{"formula": "L10 NiFe", "sg": "P4/mmm", "case": "-0.5% equibiaxial strain in (001)", "xc": "DFT (PBE)", "remark": "without LO-TO splitting", "top zone-centre optical mode [cm-1]": 290}
{"formula": "palladium (Pd)", "xc": "DFT (PBE)", "elastic modulus C44 [GPa]": 72.91, "Poisson's ratio (Hill)": 0.368, "polycrystalline longitudinal sound velocity [km/s]": 4.521, "transverse acoustic velocity vT in polycrystalline form [km/s]": 2.068, "Debye temperature from elastic wave velocities [K]": 278.4, "experimental value": "C44 = 70.77 GPa (single crystal, 220 K), Poisson's ratio = 0.39 (296 K, annealed), longitudinal speed of sound = 4.599 km/s (298 K, quasi-isotropic), transverse speed of sound = 2.005 km/s (cubic, 0 K), Debye temperature = 273 K"}
{"formula": "MnAs2FeO6", "sg": "R3", "case": "on the lattice of MnSb2FeO6", "xc": "DFT (PBE)", "average distance from each atom to its closest neighbor [Å]": 1.873, "avg. NN distance at the As site (3 neighbors) [Å]": 1.857}
{"formula": "AlBAs2", "sg": "R3m", "xc": "DFT (PBEsol)", "D_calc [g cm⁻³]": 4.286, "average distance from each atom to its closest neighbor [Å]": 2.180, "a-axis lattice constant [Å]": 3.678, "lattice parameter c [Å]": 18.62, "avg. 1NN shell distance (As site) [Å]": 2.239}
{"formula": "Si2CGe", "sg": "P-4m2", "xc": "DFT (PBEsol)", "formation energy per atom [eV per atom]": 0.3}
{"formula": "InAl2As3", "sg": "P3m1", "xc": "PBE+D3", "hole effective mass (harmonic mean over directions) [mₑ]": 0.159}
{"formula": "AlB5As6", "sg": "P-6m2", "xc": "PBE+D3(BJ)", "D_calc [g cm⁻³]": 3.846, "average distance from each atom to its closest neighbor [Å]": 2.034, "a-axis lattice constant [Å]": 3.523, "lattice parameter c [Å]": 21.30, "avg. NN distance at the As site (3 neighbors) [Å]": 2.034}
{"formula": "diantimony triselenide (Sb2Se3)", "sg": "Pnma", "case": "+1% equibiaxial strain in (100)", "xc": "PBE+D3(BJ)", "d_max from Sb to its first coordination shell [Å]": 3.145, "strain component in the direction normal to (100) [%]": -0.906}
{"formula": "CrB-type yttrium monosilicide", "sg": "Cmcm", "case": "-1.2% equibiaxial strain in (100)", "xc": "DFT-LDA", "density of states within about 0.2 eV of the Fermi energy [states/eV per atom]": 0.528, "average vF [10⁵ m/s]": 4.333}
{"formula": "BiSb3S2Te4", "sg": "Cm", "case": "+1.6% uniaxial strain along [100]", "xc": "PET-MAD-S 1.6+D3(BJ) (machine-learned potential)", "ΔE vs. the undeformed cell [meV per atom]": 0.655, "axial stress under uniaxial loading (tensile positive) [GPa]": 0.423}
{"formula": "tetragonal strontium cobalt tungstate", "xc": "rSCAN", "net magnetization [Bohr magnetons per atom]": 0.3}
{"formula": "GeBiSbTe4", "sg": "C2/m", "case": "-1% equibiaxial strain in (001)", "xc": "r2SCAN meta-GGA", "calculated band gap [eV]": 0.0, "experimental value": "unstrained GeBiSbTe4 (trigonal, R-3m): band gap = 0.2 eV"}
{"formula": "SnGeRhVTe6", "case": "freestanding sheet, both in-plane lattice constants changed by +2.4%", "xc": "DFT (PBE)", "highest spin magnetic moment among all atomic sites [μB]": 1.806, "ΔE vs. the undeformed cell [meV per atom]": 9.420, "avg. in-plane σ2D (tension > 0) [N/m]": 1.511}
{"formula": "Ga5AlN6", "sg": "R3", "case": "-0.8% equibiaxial strain in (0001)", "xc": "GFN1-xTB (tight binding)", "ΔE vs. the undeformed cell [meV per atom]": 1.102, "mean in-plane normal stress in the tension-positive convention [GPa]": -1.739}
{"formula": "γ′-tetrairon mononitride", "case": "ferromagnetic configuration", "xc": "DFT (PBE)", "cell volume per atom [Å^3/atom]": 11, "experimental value": "Fe4N (P-43m): volume = 10.89 Å³/atom (diffraction)"}
{"formula": "beryllium telluride (BeTe)", "sg": "F-43m", "xc": "GFN1-xTB (tight binding)", "GH [GPa]": 59.27, "Young's modulus (Voigt–Reuss–Hill average) [GPa]": 145.2, "E − EWZ [meV per atom]": -5.81}